crystal & space group & case & expt. & theory & remark & result \\
\hline
monoclinic Ca$_2$Ti$_2$SnO$_8$ & No. 12 & - & - & r2SCAN+rVV10 & - & average volume per atom 12.8 Å³ per atom \\
rhombohedral rubidium hexafluororuthenate(V) & No. 166 & - & - & PBEsol & doubtful: two programs disagree under PBEsol & ν (Hill average) 0.299; isotropic aggregate V$_S$ 1.427 km s⁻¹; elastic-constant Debye temperature T$_D$ 186.8 K \\
HfZr2TiS8 & C222 & - & - & PBEsol & - & unit-cell parameter a 7.030 Å; cell parameter along the b axis 10.62 Å; c 7.035 Å; volumetric mass density 4.206 g/cm³; mean nearest-neighbour distance 2.452 Å \\
L12 Ni$_3$Ge & - & - & C11 = 263 GPa (L12), C12 = 143 GPa (single crystal) & LDA & - & mean density of states in a window of roughly ±0.2 eV centred on E$_F$ 0.556 states/eV per atom; mean Fermi speed 1.501 10⁵ m/s; arithmetic mean of the Voigt and Reuss shear moduli 105.0 GPa; modulus of elasticity (Hill average) 275.5 GPa; C11 351.3 GPa; C12 191.2 GPa \\
TaVCo3Cu & R3m & - & - & r2SCAN+rVV10 & doubtful: the cells may be in different spin or electronic states, so their differences needn't come from the stated change & ΔH$_f$ 0.09 eV/atom \\
YTeF & P63/mmc & +3.6% uniaxial strain along [11-20] & - & TPSSh & - & calculated minimum direct band gap 1.686 eV \\
monoclinic C$_6$H$_{11}$I$_3$N$_2$O & No. 14 & - & - & SOGGA & - & relative permittivity ε$_r$ (electronic contribution, averaged over directions) 3.760; orientationally averaged refractive index in the long-wavelength limit 1.939 \\
LiBaPb3B3N6 & R-3m & - & - & DD-r2SCANH & - & calculated band gap 1.29 eV \\
BiSbTe3 & R3m & - & - & PET-OMAD-S (machine-learned potential) & - & ΔH$_f$ -0.01 eV/atom \\
RuCoNi2Al6 & P3m1 & - & - & r2SCAN & - & C33 298.4 GPa; C44 78.22 GPa; ν (Hill average) 0.277; longitudinal acoustic velocity (polycrystalline average) 6.947 km s⁻¹; isotropic aggregate V$_S$ 3.861 km s⁻¹; elastic-constant Debye temperature T$_D$ 531.4 K \\
orthorhombic Cu$_2$PbS$_2$Te & No. 44 & - & - & PBEsol & doubtful & mean density of states in a window of roughly ±0.2 eV centred on E$_F$ 0.732 states/eV per atom \\
orthorhombic Au$_5$Al$_3$ & No. 65 & - & - & PET-OMat-S (machine-learned potential) & doubtful: it relaxed to a cell whose proportions differ from the given one's by over 8% & bulk modulus 118 GPa \\
PdPtTe4 & Pca21 & - & - & MACE-MPA-0 (machine-learned potential) & - & softest optical mode frequency at q = 0 (negative if unstable) 32.95 cm⁻¹ \\
monoclinic ordered Al$_2$S$_{0.5}$Se$_{2.5}$ & No. 12 & - & - & PBEsol & - & ΔH$_f$ -0.77 eV/atom \\
tetragonal ZrCoZn$_5$ & No. 123 & ε$_{biax}$ = -2.4% in the (001) plane & - & MACE-MPA-0 (machine-learned potential) & - & strain energy per atom 6.384 meV atom⁻¹; direction-averaged in-plane stress σ$_{ip}$ (positive for tension) -2.715 GPa \\
orthorhombic Rh$_2$NiCuAl$_4$ & No. 38 & - & - & PBEsol & - & calculated band gap 0.00 eV \\
monoclinic Zr$_4$Ti$_4$CuAg$_3$ & No. 8 & ε$_{biax}$ = +3% in the (010) plane & - & r2SCAN & - & average volume per atom 19.2 Å³ per atom \\
cubic Pu$_4$BiSb$_3$ & No. 221 & - & - & v2-sregTM & - & magnetic moment 2.50 μB per atom \\
trigonal Ba$_3$Mg$_2$Cu$_2$Bi$_4$ & No. 164 & ε$_{biax}$ = +1% in the (0001) plane & - & SevenNet-l3i5+D3(BJ) (machine-learned potential) & - & average volume per atom 31.8 Å³ per atom \\
NbNi & P4/mmm & on the lattice of NbPd & - & LDA & - & reflectance (589 nm) 58.81 %; index of refraction at 589 nm 2.791; imaginary part of the refractive index at 589 nm 3.569; index of refraction at 193 nm 0.930; imaginary part of the refractive index at 193 nm 2.017 \\
TaWSi & P-62m & - & - & OFR2 & - & mean density of states in a window of roughly ±0.2 eV centred on E$_F$ 0.327 states/eV per atom \\
C16H14IN3S2 & P1 & - & - & r2SCAN+D3(BJ)-ATM & - & direction-averaged hole mass m$_h$ (harmonic mean) 8.434 m0 \\
orthorhombic Co$_3$Pt$_5$ & No. 25 & - & - & SevenNet-0 (machine-learned potential) & - & softest optical mode frequency at q = 0 (negative if unstable) 30.38 cm⁻¹ \\
hexagonal zinc carbodiimide & No. 194 & - & - & PET-OMat-S (machine-learned potential) & - & ΔH$_f$ -0.08 eV/atom \\
trigonal BeZn$_5$Se$_2$Te$_4$ & No. 156 & - & - & PET-MAD-S 1.6 (machine-learned potential) & - & softest optical mode frequency at q = 0 (negative if unstable) 29.89 cm⁻¹ \\
rhombohedral WSn$_2$S$_6$ & No. 148 & - & - & r2SCAN+rVV10 & - & calculated band gap 0.00 eV \\
monoclinic TaTi$_3$P$_4$ & No. 5 & at p = 16 GPa & - & r2SCAN & - & unit-cell parameter a 4.565 Å; cell parameter along the b axis 11.00 Å; c 4.563 Å; volumetric mass density 6.501 g/cm³; mean nearest-neighbour distance 2.429 Å; minimum distance from P to its nearest neighbors 2.422 Å \\
tetragonal Ta$_5$VPt$_2$ & No. 115 & ferromagnetic (100) planes stacked antiferromagnetically & - & PBEsol & - & average volume per atom 16.4 Å³ per atom \\
cubic CePt & No. 221 & - & - & PET-OMat-S (machine-learned potential) & - & elastic-constant Debye temperature T$_D$ 114.5 K \\
Fe3Co3Ni4 & P3m1 & - & - & HSE12s & - & mean density of states in a window of roughly ±0.2 eV centred on E$_F$ 0.283 states/eV per atom; electron spin polarization in an energy window around E$_F$ -29.10 %; maximum site-projected spin moment 3.232 μB \\
tetragonal Rb$_2$CdPbTe$_4$ & No. 121 & - & - & HSE06 & - & calculated band gap 0.75 eV \\
tetragonal Zr$_4$PtCu & No. 97 & - & - & EAM (force field) & - & arithmetic mean of the Voigt and Reuss shear moduli 20.92 GPa; modulus of elasticity (Hill average) 59.29 GPa; C11 132.4 GPa; C12 126.3 GPa; C13 100.0 GPa; C33 158.5 GPa \\